At the r²SCAN level, LiRuO2 (Pnnm) (remark: the magnetic order is undecided) shows a maximum local magnetic moment of 0.10 μB, a μ_0M_s of 0.06 T, an unsigned degree of spin polarisation at EF of 5 % and a min(E_non-FM) − EFM of 1 meV per magnetic atom. At the r2SCAN+rVV10 level, YSeBr (Pmmn, #59) shows a volume per atom of 30.6 Å³/atom. At the r2SCAN+rVV10 level, Ba2CoTaSe6 (Pnnm) shows a volume per atom of 24.9 Å³/atom. At the r²SCAN level, PtGd₂Ge (Amm2, #38) shows a bulk modulus B of 93 GPa. According to r²SCAN, Al₅Fe₁₁W₄ (I4/m, #87) has a formation energy from the elements of -0.08 eV atom⁻¹. According to r2SCAN+U, Ba3CrSn2O9 (C2/m) has a net spin moment of 0.00 μB/atom. At the r2SCAN+D4 level, SeBrF (P2₁, #4) shows a lattice energy (E_latt) of 56.9 kJ mol⁻¹. At the HSE level, InLi₂Sb (Fm-3m, #225) shows a calculated bandgap energy of 0.00 eV. According to r2SCAN+rVV10, YCI (C2/m, #12) has a density of 5.14 g cm⁻³, a formation energy ΔEcp relative to the most competing phases of -20 meV/atom, a cohesive energy per atom of 5.56 eV atom⁻¹ and a DOS(EF) of 0.33 per eV per atom. According to r2SCAN+D3, AgLa₂H₂ (I4/mmm, #139) has a density of 6.46 g cm⁻³, a formation energy ΔEcp relative to the most competing phases of 33 meV/atom and a DOS(EF) of 0.76 per eV per atom. At the GGA-PBE level, Nb₂BaKO₆ (P4/mmm, #123) shows a density of 5.62 g cm⁻³, a formation energy ΔEcp relative to the most competing phases of -8 meV/atom, a cohesive energy per atom of 6.26 eV atom⁻¹ and a DOS(EF) of 0.20 per eV per atom. In experiments on Al2PtLi (Fm-3m), the volume is 13.44 Å³/atom (diffraction). According to LDA, Al₂PtLi (Fm-3m, #225) (compare: elements) has a V0 (LDA) of 13.40 Å³/atom and a formation energy in the local density approximation of -0.877 eV atom⁻¹. At the r²SCAN level, Co₁₇Sc₂ (R-3m, #166) shows a density of 7.91 g cm⁻³, a formation energy ΔEcp relative to the most competing phases of 14 meV/atom, a cohesive energy per atom of 4.73 eV atom⁻¹ and a DOS(EF) of 0.84 per eV per atom. According to r2SCAN+rVV10, MnLiP (P4₂22, #93) has a maximum local magnetic moment of 3.94 μB, a μ_0M_s of 0.00 T and a min(E_non-FM) − EFM of -476 meV per magnetic atom. According to r2SCAN+rVV10, Mn₃MgTe₄ (I-42m, #121) has a density of 4.87 g cm⁻³ and a cohesive energy per atom of 3.41 eV atom⁻¹. At the HSE level, Mn₂ZnO₃ (P-4m2, #115) shows a calculated bandgap energy of 1.84 eV. At the GGA-PBEsol level, KNaAg₂C₂O₆ (Cm, #8) shows a net spin moment of 0.00 μB/atom. At the GGA-PBE level, PtPdCr₂ (P4/mmm, #123) shows a density of 11.82 g cm⁻³, a formation energy ΔEcp relative to the most competing phases of 20 meV/atom, a cohesive energy per atom of 4.55 eV atom⁻¹ and a DOS(EF) of 0.89 per eV per atom. According to HSE, MoVSr₂O₆ (Fm-3m, #225) has a maximum local magnetic moment of 1.42 μB, a μ_0M_s of 0.00 T and a min(E_non-FM) − EFM of -39 meV per magnetic atom. According to r²SCAN, NiReTaHf (F-43m, #216) has a formation energy from the elements of -0.32 eV atom⁻¹. According to r²SCAN, Pb₄PtNa₂ (P4/mmm, #123) has a net spin moment of 0.00 μB/atom. According to an independent-particle absorption spectrum (r2SCAN+rVV10, shifted to HSE06's gap), ottemannite Sn₂S₃ (gap: HSE06, wavelength: 589, thickness: 500) has a calculated energy of the absorption threshold above the fundamental gap of 0.15 eV, a real refractive index (589 nm) of 3.34 and a refractive-index anisotropy at 589 nm of 0.289. In the lab, SnMnCs2Te4 (Fddd) shows a volume of 41.67 Å³/atom (diffraction). At the r²SCAN level, SnMnCs₂Te₄ (I-42m, #121) shows a volume per atom of 39.9 Å³/atom. As measured, ZnGeP2 (I-42d) has an electronic permittivity of 10.07 (chalcopyrite). According to r²SCAN, chalcopyrite ZnGeP₂ has an ε∞ (r2SCAN) of 10.52.